Simulation summary

Within TASK, NaCuCdS₂ (P3m1, trigonal) (at 1.5 GPa) is found to have a mean electron mass of 0.27 electron masses.

Within GGA-PBEsol, hexagonal TaB₂ (+2.4% uniaxial strain along [11-20]) (remark: without LO-TO splitting) is found to have a top optical phonon of 801 cm⁻¹.

RbKC₂O₂ (Cmcm, orthorhombic) (-3% uniaxial strain along [010]) was studied in HSE (remark: doubtful), where its hole mass (harmonic mean over directions) equals 2.494 m_e.

Mn₃Co₄ (I4mm, tetragonal) was studied in GGA-PBEsol, where its spin polarisation near the Fermi level equals 0.27 % and its largest spin moment on one atom equals 2.652 μB.

Within GGA-PBEsol, Co₂PdPt₂ (C2/m, monoclinic) (on the lattice of Co2PdNi2) is found to have a net moment of 0.8 μB per atom.

half-Heusler ErNiSb (F4̄3m, cubic) (-1% biaxial strain in the (110) plane) was studied in r²SCAN, where its net moment equals 1.0 μB per atom.

Ag3BiGa2Se6 (I-4) was studied in PBEsol+D3(BJ) (remark: doubtful: it includes the strain energy of another functional's geometry), where its energy of formation equals -0.1 eV per atom.

CuNb₁₃O₃₃ (C2/m, monoclinic) (+4.5% biaxial strain in the (100) plane) was studied in CAM-B3LYP (remark: doubtful: the k-mesh, or the interpolation on it, may be too coarse), where its calculated band gap equals 5.9 eV.

InAl₂P₂Sb (Cm, monoclinic) was studied in GGA-PBEsol (remark: doubtful), where its hole mass (harmonic mean over directions) equals 0.214 m_e.

Within r²SCAN+rVV10, CaAu₄Bi₂ (R3̄m, rhombohedral) (remark: doubtful: it includes the strain energy of another functional's geometry) is found to have an energy of formation of -0.2 eV per atom.

MgSc₂Ir (P4/mmm, tetragonal) (-0.5% biaxial strain in the (110) plane) was studied in MS2, where its density of states within about 0.2 eV of the Fermi level equals 0.571 states/eV per atom and its mean Fermi velocity equals 4.070 10⁵ m/s.

Within GGA-PBEsol, rocksalt ZrC is found to have a volume of 13 Å³ per atom. Experiment gives it a volume of 12.98 Å³/atom (298 K, diffraction).

C₁₈H₁₆S₂ (P2₁/c, monoclinic) (at 4.5 GPa) was studied in optB88-vdW (remark: doubtful), where its hole mass (harmonic mean over directions) equals 2.633 m_e.

Within HSE, Rb₂TlRuF₆ (Fm3̄m, cubic) is found to have a net moment of 0.1 μB per atom.

Within GGA-PBEsol, VAu2 (Cmcm) (-3% uniaxial strain along [100]) is found to have a lattice constant a of 8.165 Å, a lattice constant b of 4.844 Å, a lattice constant c of 4.801 Å, a density of 15.56 g/cm³, a mean distance to the nearest neighbour of 2.703 Å and a shortest distance from Au to its first shell of neighbours of 2.684 Å. As measured, VAu2 (Cmcm) has a = 8.482, b = 4.81, c = 4.684 Å (diffraction, on the paper's own axes).

Ge₂Bi₂Te₅ (P1, triclinic) (P1 order with 56% unlike pairs) was studied in HSE, where its density equals 6.658 g/cm³, its mean distance to the nearest neighbour equals 2.839 Å, its lattice constant a equals 7.537 Å, its lattice constant b equals 7.619 Å and its lattice constant c equals 11.52 Å. When Ge2Bi2Te5 (trigonal, P-3m1) is measured, the density is 7.244 g/cm³ (from X-ray cell).